Calculated properties

crystal  symmetry  case  method  result  expt.
BaZnO2  P3121, trigonal  -0.75% biaxial strain in the (0001) plane  DFT (PBE)  volume 17.4 A^3/atom  unstrained BaZnO2 (P3121): volume 17.00 Å³/atom (diffraction)
alpha-quartz SiO2  -  -1.2% uniaxial strain along [0001]  DFT (PBEsol)  E(ε) − E(0) 0.671 meV/atom; uniaxial stress (tension positive) -1.108 GPa  -